DFT results

Within MEAM (force field), MnCo in No. 65 (remark: not the ground state) is found to have a volume per atom of 11.4 Å3/atom.

Within DFT (PBEsol), Pb3SnS2Se2 in Pmm2 (+0.5% uniaxial strain along [100]) is found to have a volume per atom of 26.6 Å3/atom.

Within rev-vdW-DF2, Na2Ga2S3Se in No. 160 is found to have a volume per atom of 25.8 Å3/atom.

TaVMn in Imma was studied in DFT (PBEsol), where its volume per atom equals 13.6 Å3/atom.

ordered Mo0.5W0.5Ge2 in No. 65 (at a pressure of 12 GPa) was studied in MACE-MPA-0 (machine-learned potential), where its volume per atom equals 14.6 Å3/atom.

As measured, ScP (Fm-3m) has a volume of 18.74 Å³/atom (diffraction). CsCl-type scandium monophosphide was studied in DFT (PBEsol), where its volume per atom equals 16.9 Å3/atom.

Within r2SCAN meta-GGA, NbAu4 in I4/m is found to have a volume per atom of 17.4 Å3/atom.

Ti2SnSSe5 in No. 156 was studied in r²SCAN+D3(BJ), where its volume per atom equals 23.0 Å3/atom.

Within PET-OMAD-S (machine-learned potential), InGa4Al2N7 in No. 160 is found to have a volume per atom of 11.7 Å3/atom.

Within HSE06 hybrid DFT, CuNi2Se4 in No. 12 is found to have a volume per atom of 17.6 Å3/atom.

Within WC, HgSiSe in No. 156 is found to have a volume per atom of 21.3 Å3/atom.

SrTi2V2O9 in No. 1 was studied in PBE+U, where its volume per atom equals 12.5 Å3/atom.